Calculated properties

* BaCoCm2S5 (I4/mcm): r²SCAN number of electrons in occupied 5p states per Ba atom 6.0, barium 5p band centre (filled states only, valence band top at zero) -12.66 eV, number of electrons in occupied 3d states per Co atom 7.4, cobalt 3d band centre (filled states only, valence band top at zero) -2.63 eV, Cm 6d PDOS per atom integrated over occupied states 1.9, Cm 5f PDOS per atom integrated over occupied states 7.1
* V2Ru (P-3m1): r²SCAN minimum vanadium–ruthenium bond distance d_min 2.55 angstrom, nearest-neighbour spacing d(V–V) 2.57 angstrom
* rutile tin(IV) oxide: r²SCAN Pugh ratio (K/G) 2.11, P-wave velocity VP 7.00 km/s, shear wave velocity 3.78 km/s, mean acoustic wave velocity 4.22 km/s, θD 547 K, minimum lattice thermal conductivity κ_min 1.5 W/(m K) [experimental value: longitudinal speed of sound 6.91 km/s (rutile, polycrystal), transverse speed of sound 3.75 km/s (polycrystal, ultrasonic), mean speed of sound 4.252 km/s (single crystal, Voigt-Reuss-Hill average of ultrasonic elastic constants), Debye temperature 563 K (rutile)]
* Ca2LaAg2Ge2 (No. 166): r²SCAN stiffness matrix element C11 131 GPa, stiffness matrix element C12 42.9 GPa, stiffness matrix element C13 25.0 GPa, stiffness matrix element C33 48.7 GPa, stiffness matrix element C44 34.7 GPa, stiffness matrix element C14 4.8 GPa